## GaMnNO [Pca2₁, orthorhombic]
AK13 results
remark: not the ground state
maximum spin magnetic moment on a single atom: 4.540 μB
median optical transition energy: 7.864 eV

## Au₂InTi₃ [P4/mmm, tetragonal], at 16 GPa
r²SCAN results
remark: doubtful
maximum spin magnetic moment on a single atom: 0.724 μB

## AgCrP₂S₆ [P2/c, monoclinic]
rev-vdW-DF2 results
remark: not the ground state
maximum spin magnetic moment on a single atom: 2.804 μB

## monoclinic wolframite-type CuO₄W [P2/c, monoclinic]
HSE results
remark: not the ground state
maximum spin magnetic moment on a single atom: 0.790 μB
experiment: CuO4W (P-1): ordered moment = 0.67 μB (for Cu)

## Co₂O₄PtSi [Fmm2, orthorhombic]
optB88-vdW results
maximum spin magnetic moment on a single atom: 2.417 μB

## FeIr₂Zn [R-3m, rhombohedral], spins up-up-down-down
LDA results
maximum spin magnetic moment on a single atom: 2.147 μB

## CCe₂N₂O₂ [P-3m1, trigonal]
mTASK results
maximum spin magnetic moment on a single atom: 0.964 μB

## I₃Np [P6₃/m, hexagonal]
HSE results
remark: not the ground state
maximum spin magnetic moment on a single atom: 3.913 μB

## C4H16Cl4FeN2 [P21/c], at 0.5 GPa
HSE06+D3(BJ) results
maximum spin magnetic moment on a single atom: 3.595 μB

## ordered Cu₂NiSi₀.₅Ge₀.₅O₅ [Cm, monoclinic], +0.75% uniaxial strain along [001]
HSE results
maximum spin magnetic moment on a single atom: 1.735 μB

## Zr2TiVS8 [P-3m1], at 4 GPa
BEEF-vdW results
maximum spin magnetic moment on a single atom: 1.162 μB

## MnCr2SnSe6 [R3]
HSE results
maximum spin magnetic moment on a single atom: 4.517 μB

## ordered Ba₀.₅Sr₀.₅Mn₂O₃ [C2/m, monoclinic]
HSE results
maximum spin magnetic moment on a single atom: 4.492 μB

## Li₂O₃U [C2/m, monoclinic]
HSE results
maximum spin magnetic moment on a single atom: 1.608 μB

## Na₃NiO₂ [P4₂/mnm, tetragonal], spins ferromagnetic
mBEEF results
maximum spin magnetic moment on a single atom: 0.857 μB

## CdCo₃O₄ [R-3m, rhombohedral]
HISS results
maximum spin magnetic moment on a single atom: 2.651 μB

## Pt₂S₁₀Sn₂V [P-3m1, trigonal]
LDA results
maximum spin magnetic moment on a single atom: 1.039 μB

## Cl₅CuFr₂ [P4/mmm, tetragonal]
HSE results
remark: doubtful: the k-mesh, or the interpolation on it, may be too coarse
maximum spin magnetic moment on a single atom: 0.658 μB

## CoLiRbSe₂ [I-4m2, tetragonal]
HSE results
remark: not the ground state
maximum spin magnetic moment on a single atom: 2.549 μB

## Br₆CrNa₃ [P-31c, trigonal]
r²SCAN results
maximum spin magnetic moment on a single atom: 2.874 μB

## MgO₅V₂ [Cmcm, orthorhombic], +2.25% shear strain between [001] and [100]
HSE results
maximum spin magnetic moment on a single atom: 1.030 μB

## FeN₂Zr₄ [Cmcm, orthorhombic], spins alternating (001) planes
GGA-PBEsol results
remark: doubtful
maximum spin magnetic moment on a single atom: 0.127 μB

## rutile VO2 [P42/mnm], +3% uniaxial strain along [110]
HSE results
maximum spin magnetic moment on a single atom: 1.048 μB

## CrNa₆S₄ [P6₃mc, hexagonal]
r²SCAN results
maximum spin magnetic moment on a single atom: 3.565 μB